Computed values

According to PBE, Y₂CoPdSi₂ in Pmmn, no. 59 has an average volume per atom of 17.9 Å³/atom.

At the HSE06 level, Sr3ZrFe2O9 in P4/mmm shows a calculated energy band gap of 0.00 eV.

According to HSE06, BaCu3O4 in Cmmm (-1.5% uniaxial strain along [100]) (remark: doubtful) has a maximum spin magnetic moment on a single atom of 0.646 μ_B.

At the PET-MAD-S 1.6+D3(BJ) (machine-learned potential) level, HfCl₄ in P2/c, no. 13 (under biaxial strain of -2% in the (001) plane) shows an average volume per atom of 26.4 Å³/atom. Experiment gives unstrained HfCl4 (P2/c) a volume of 27.35 Å³/atom (diffraction).

According to r2SCAN+rVV10, Ru6Ag6CuNi3 in Fmm2 has an electronic DOS in a window of about ±0.4 eV centered on the Fermi energy of 0.964 states/eV per atom.

At the LDA level, Ag₃NbS₃Se in R3m, no. 160 (remark: doubtful: it includes the strain energy of another functional's geometry) shows a formation enthalpy of -0.43 eV atom⁻¹.

At the HSE06 level, B2 CoFe (under biaxial strain of +3% in the (110) plane) shows a total magnetic moment per atom of 2.50 μB per atom. When unstrained CoFe (Pm-3m) is measured, the saturation moment per atom is 2.4 μB (nearly complete atomic order).

According to r2SCAN, Co2Pd2Cu3 in Imm2 has a total magnetic moment per atom of 0.63 μB per atom.

According to r2SCAN+D3(BJ), C₈H₁₂Se₄ in P1̄, no. 2 has a modulus of rigidity (Hill average) of 2.99 GPa, a VRH-averaged elastic modulus E of 8.12 GPa and a Poisson's ratio νH in the Hill approximation of 0.355.

At the rMS-RPBEl level, HfMnCoRh in F4̄3m, no. 216 (+1% strain applied along the [001] axis) shows a total magnetic moment per atom of 1.29 μB per atom.

At the PBEsol level, LaYSiN2O2 in P3m1 (on the lattice of LaYCN2O2) (remark: doubtful) shows an orientationally averaged effective hole mass (harmonic average) of 1.925 m₀.

At the LAK level, Ti₃Ru₂Cu in P3̄m1, no. 164 (with the lattice vectors of Ti₃Co₂Cu) shows an electronic DOS in a window of about ±0.2 eV centered on the Fermi energy of 0.519 states/eV per atom.